First-principles data

Q: What does PBEsol give for a (010)-oriented surface of AuCuSb (space group Pmm2, orthorhombic) (film 14.7 angstroms in thickness)?
A: The surface energy is 0.73 J/m2.

Task: estimate the LDA result for Br substituting for Te (next to 3 Ta) in TaMoSe2Te2 (space group P3m1) (1 in 8) (remark: doubtful: it includes the strain energy of another functional's geometry).
Answer: substitution energy -1.69 eV

Task: estimate the MACE-MPA-0 (machine-learned potential) result for a neutral Te vacancy (next to 3 Ta) in TaWTe4 (space group P-6m2) (24-atom cell, from the pure elements) (remark: doubtful: it includes the strain energy of another functional's geometry).
Answer: formation energy 2.30 eV

Q: What does r2SCAN+D3(BJ) give for the Si_Ga defect (site 2 of 4) in In3Ga4AlP8 (space group Pm, monoclinic) (substituted fraction x = 1/8) (remark: doubtful: it includes the strain energy of another functional's geometry)?
A: The substitution energy is 1.56 eV.

Task: estimate the PBE result for PbSn2SSe2 (space group P-3m1).
Answer: computed band gap 0.00 eV

Q: What does SevenNet-l3i5 (machine-learned potential) give for a (10-10)-oriented surface of K2RhF6 (space group P-3m1, trigonal) (film 9.9 angstroms in thickness)?
A: The surface energy is 0.20 J/m2.

Task: estimate the revPBE result for a (100)-oriented surface of CdBiS2Br (space group C2/m, monoclinic) (film 13.2 angstroms in thickness).
Answer: electron affinity 4.06 eV

Q: What does r²SCAN give for the Re_Mo defect in 2H-MoSe2 (substituted fraction x = 1/8) (remark: doubtful)?
A: The net spin moment of the cell is 0.124 μB and the largest spin moment on one atom is 0.061 μB.

Task: estimate the SevenNet-0 (machine-learned potential) result for cuprite-type Ag2O.
Answer: formation energy -0.11 eV/atom
In experiments on Ag2O (Pn-3m), the formation enthalpy is -31.05 kJ/mol (298.15 K).

Task: estimate the PBE result for a (010)-oriented surface of m-LaNbO4 (film 17.1 angstroms in thickness).
Answer: electron affinity 3.20 eV

Task: estimate the LDA result for VCrAs2 (space group Pmc21).
Answer: formation energy -0.39 eV/atom

Task: estimate the r2SCAN+D3(BJ) result for 1T-TaS2 (space group P-3m1).
Answer: lattice constant a 3.365 Å and lattice constant c 5.921 Å
As measured, it has a = 3.346, c = 5.859 Å (1T).

Q: What does PBEsol give for a (100)-oriented surface of tetragonal WO3 (space group P4/ncc, tetragonal) (film 10.5 angstroms in thickness)?
A: The electron affinity is 7.11 eV.
Measurements on WO3 (P21/c) find an electron affinity of 6.4 eV.

Q: What does rSCAN give for a (11-20)-oriented surface of CuPt-ordered InGaP2 (space group R3m, rhombohedral) (film 8.0 angstroms in thickness) (remark: doubtful: it includes the strain energy of another functional's geometry)?
A: The surface energy is 0.73 J/m2.

Q: What does PBEsol give for tetragonal perovskite SrZrO3?
A: The density is 5.481 g/cm³, the mean distance to the nearest neighbour is 2.187 Å, the lattice constant a is 5.744 Å, the lattice constant c is 8.332 Å and the mean distance from Zr to its 6 nearest neighbours is 2.087 Å.
Experimentally, it has a density of 5.3 g/cm³ (tetragonal perovskite, 1173 K, theoretical density) and a = 5.85, c = 8.295 Å (tetragonal, high-temperature form, above 900 C).

Task: estimate the PET-OMat-S+D3(BJ) (machine-learned potential) result for Cd2SSe (space group P3m1).
Answer: volume 26.9 Å³/atom

Q: What does r²SCAN give for CoCu3 (space group Cmcm, orthorhombic)?
A: The density of states within about 0.4 eV of the Fermi level is 0.574 states/eV per atom, the spin polarisation near the Fermi level is -50.44 % and the largest spin moment on one atom is 1.872 μB.

Q: What does MACE-MPA-0 (machine-learned potential) give for tetragonal Na3SbS4?
A: The formation energy is -0.78 eV/atom.

Task: estimate the HSE06@PBE result for the O_i[0] defect in Ge5SiN8 (space group R-3m, rhombohedral) (28-site supercell).
Answer: computed widest gap near the Fermi level 2.557 eV and computed gap between filled and empty levels 2.557 eV

Task: estimate the WC result for Fe2CoNiB4 (space group Pm, monoclinic).
Answer: density of states within about 0.4 eV of the Fermi level 0.560 states/eV per atom, spin polarisation near the Fermi level -39.04 % and largest spin moment on one atom 0.701 μB

Task: estimate the r2SCAN+D3(BJ) result for the N_S defect (site 4 of 4) in TaMo3S8 (space group P-6m2, hexagonal) (x_N = 4.17%).
Answer: lattice constant a 3.199 Å, lattice constant c 24.61 Å, mean distance from the doped site to its 3 nearest neighbours 2.017 Å and change in volume per atom -0.554 %

Q: What does PBE+D3(BJ) give for zincblende GaAs (remark: doubtful: it includes the strain energy of another functional's geometry)?
A: The formation energy is -0.31 eV/atom.
Measurements on it find a formation enthalpy of -71 kJ/mol, or -0.368 eV/atom (298 K).

Q: What does PBEsol give for Ga2PAs (space group Pmn21, orthorhombic)?
A: The volume is 21.3 Å³/atom.

Task: estimate the PET-MAD-S 1.6+D3(BJ) (machine-learned potential) result for In2GaAs3 (space group Imm2).
Answer: volume 26.1 Å³/atom

Q: What does PET-MAD-S 1.6 (machine-learned potential) give for a (010)-oriented surface of Ga3AlAs4 (space group Cm, monoclinic) (film 10.2 angstroms in thickness)?
A: The surface energy is 0.73 J/m2.

Q: What does PBEsol give for Ta2NbC3 (space group P-3m1, trigonal)?
A: The formation energy is -0.67 eV/atom.

Q: What does PBE give for anatase TiO2 (space group I41/amd, tetragonal)?
A: The volume is 11.7 Å³/atom.
In experiments on it, the volume is 11.37 Å³/atom (298 K, diffraction).

Q: What does r²SCAN give for MgCd2Te2S (space group Imm2, orthorhombic)?
A: The electron effective mass is 0.15 m_e.

Task: estimate the PBE result for bcc Fe (space group Im-3m).
Answer: density of states within about 0.2 eV of the Fermi level 0.959 states/eV per atom, mean Fermi velocity 3.995 10⁵ m/s, spin polarisation near the Fermi level 47.31 % and largest spin moment on one atom 2.216 μB
Experiment gives it an ordered moment of 2.22 μB (bcc, for Fe, polarised neutron diffraction).

Q: What does SevenNet-0 (machine-learned potential) give for BaCaLi2Zn2 (space group Amm2, orthorhombic)?
A: The volume is 26.0 Å³/atom.

Q: What does MACE-MPA-0+D3(BJ) (machine-learned potential) give for a (111)-oriented surface of cubic diamond (C) (H-terminated 12.3 Å slab)?
A: The surface energy relative to the bulk and H2 molecules is -1.598 J/m².

Q: What does LAK give for Fe3InC (space group Pm-3m, cubic)?
A: The density of states within about 0.4 eV of the Fermi level is 0.672 states/eV per atom, the spin polarisation near the Fermi level is -62.14 % and the largest spin moment on one atom is 2.398 μB.